{"formula": "hexagonal ZIS", "sg": "No. 186", "xc": "DFT (LDA)", "volume [Å³/atom]": 21.9, "measured": "volume 22.63 Å³/atom (diffraction)"}
{"formula": "In2S4Se", "sg": "No. 12", "xc": "SevenNet-l3i5+D3(BJ) (machine-learned potential)", "volume [Å³/atom]": 24.5}
{"formula": "wurtzite InAs", "sg": "P63mc", "xc": "PET-OMat-S (machine-learned potential)", "volume [Å³/atom]": 29.7, "measured": "InAs (F-43m): volume 27.79 Å³/atom (diffraction)"}
{"formula": "Hf4Rh2Ti3Zr3", "sg": "No. 166", "xc": "DFT-PBEsol", "volume [Å³/atom]": 18.9}
{"formula": "Ca2OPo", "sg": "No. 129", "xc": "DFT-HSE06", "volume [Å³/atom]": 24.0}
{"formula": "K2S4SrZn2", "sg": "No. 12", "xc": "DFT-HSE06", "volume [Å³/atom]": 26.0}
{"formula": "MoTa5W4", "sg": "No. 123", "xc": "EAM (force field)", "volume [Å³/atom]": 16.8}
{"formula": "Ti3In", "sg": "I4/mmm", "xc": "MACE-MPA-0 (machine-learned potential)", "volume [Å³/atom]": 18.1}
{"formula": "Au6InSn3", "sg": "No. 36", "xc": "PET-OMat-S (machine-learned potential)", "volume [Å³/atom]": 21.9}
{"formula": "Co5Ge3", "sg": "No. 193", "xc": "DFT-r2SCAN", "volume [Å³/atom]": 12.2}
{"formula": "Y5Bi4S", "sg": "I4/m", "xc": "PET-OMat-S (machine-learned potential)", "volume [Å³/atom]": 29.7}
{"formula": "AsCrMoP3", "sg": "No. 8", "xc": "PET-OMat-S (machine-learned potential)", "volume [Å³/atom]": 14.4}
{"formula": "Ni3Sn", "sg": "No. 59", "xc": "DFT-r2SCAN", "volume [Å³/atom]": 12.6, "measured": "Ni3Sn (Fm-3m): volume 13.37 Å³/atom (diffraction)"}
{"formula": "Ir4Ni2Pd3", "sg": "No. 71", "xc": "HSEsol", "volume [Å³/atom]": 13.2}
{"formula": "I2Mg2Se", "sg": "No. 164", "xc": "rVV10", "volume [Å³/atom]": 28.9}
{"formula": "Ta3VPt8Ni4", "sg": "I222", "xc": "MACE-MPA-0 (machine-learned potential)", "volume [Å³/atom]": 14.7}
{"formula": "Al6Co3Ni2Rh", "sg": "No. 12", "xc": "DFT-PBEsol", "volume [Å³/atom]": 11.8}
{"formula": "Y2TeSe2", "sg": "C2/m", "xc": "DFT-HSE06", "volume [Å³/atom]": 30.9}
{"formula": "Ca5HfO8Sr", "sg": "No. 71", "xc": "DFT-r2SCAN", "volume [Å³/atom]": 15.0}
{"formula": "As2Ga3InN2", "sg": "No. 156", "xc": "DFT-PBEsol", "volume [Å³/atom]": 17.6}
{"formula": "MgTe (magnesium telluride)", "sg": "No. 136", "xc": "DFT-r2SCAN", "volume [Å³/atom]": 35.2, "measured": "MgTe (P63mc): volume 32.42 Å³/atom (diffraction)"}
{"formula": "Sn2Ta", "sg": "No. 180", "xc": "MACE-MPA-0 (machine-learned potential)", "volume [Å³/atom]": 20.7, "measured": "Sn2Ta (Fddd): volume 22.04 Å³/atom (diffraction)"}
{"formula": "C3NbTi2", "sg": "No. 164", "xc": "DFT-PBEsol", "volume [Å³/atom]": 10.3}
{"formula": "RhAs2", "sg": "P21/c", "xc": "DFT-PBEsol", "volume [Å³/atom]": 17.3}
{"formula": "Al2Te5", "sg": "No. 12", "xc": "rVV10", "volume [Å³/atom]": 33.3}
{"formula": "Bi2Ga2Hf3Pt4Zr", "sg": "No. 5", "xc": "DFT-HSE06", "volume [Å³/atom]": 21.0}
{"formula": "MgS (magnesium sulphide)", "sg": "No. 136", "xc": "DFT-HSE06", "volume [Å³/atom]": 23.6, "measured": "MgS (Fm-3m): volume 17.61 Å³/atom (diffraction)"}
{"formula": "Ge4Ta2Ti3Zr", "sg": "No. 38", "xc": "DFT-r2SCAN", "volume [Å³/atom]": 16.7}
{"formula": "CuMg3Rh2", "sg": "No. 123", "xc": "DFT-PBEsol", "volume [Å³/atom]": 14.8}
{"formula": "Ca3Zn5Ru2O12", "sg": "R32", "xc": "DFT-r2SCAN", "volume [Å³/atom]": 11.8}
{"formula": "AlIn2P3", "sg": "No. 8", "xc": "DFT-r2SCAN", "volume [Å³/atom]": 23.8}
{"formula": "Ni2P2Yb", "sg": "No. 69", "xc": "MACE-MPA-0 (machine-learned potential)", "volume [Å³/atom]": 14.0}